Computed values

copper tungsten telluride (Cu2WTe4) in P-42_1c was studied in hybrid DFT (HSE06), where its calculated least direct gap equals 1.10 eV.
Within hybrid DFT (HSE06), RbAu in P63/mmc is found to have a calculated least direct gap of 3.23 eV and a calculated band gap with spin-orbit coupling of 3.17 eV.
Within hybrid DFT (HSE06), tetragonal strontium magnesium molybdenum oxide is found to have a calculated least direct gap of 3.56 eV and a calculated band gap with spin-orbit coupling of 3.54 eV. Experiment gives it a band gap of 2.7 eV (powder, diffuse reflectance).
samarium aluminum chromium oxide (Sm2AlCrO6) in P2_1/c was studied in r2SCAN+U (remark: 4f levels left out), where its calculated least direct gap equals 3.72 eV.
Within hybrid DFT (HSE06), AcP in R-3m is found to have a calculated least direct gap of 0.85 eV and a calculated band gap with spin-orbit coupling of 0.57 eV.
Within optB86b-vdW, SrSnSe2 in P4/nmm is found to have a calculated least direct gap of 0.54 eV.
Within hybrid DFT (HSE06), thorium telluride (ThTe4) in P4/mcc is found to have a calculated least direct gap of 0.83 eV and a calculated band gap with spin-orbit coupling of 0.14 eV.
SbO5SF in P2_1/c was studied in hybrid DFT (HSE06), where its calculated least direct gap equals 4.84 eV.
MgTi(BO3)2 in R-3 was studied in hybrid DFT (HSE06), where its calculated least direct gap equals 4.69 eV.
SnAs2O5 in Pbcn was studied in hybrid DFT (HSE06), where its calculated least direct gap equals 2.10 eV and its calculated band gap with spin-orbit coupling equals 2.11 eV.
Within hybrid DFT (HSE06), K2H2C(CO3) in Cmcm is found to have a calculated least direct gap of 5.20 eV.
Within hybrid DFT (HSE06), Al15MgCu5Li12Se7S25 in P1 is found to have a calculated least direct gap of 3.97 eV and a calculated band gap with spin-orbit coupling of 3.95 eV.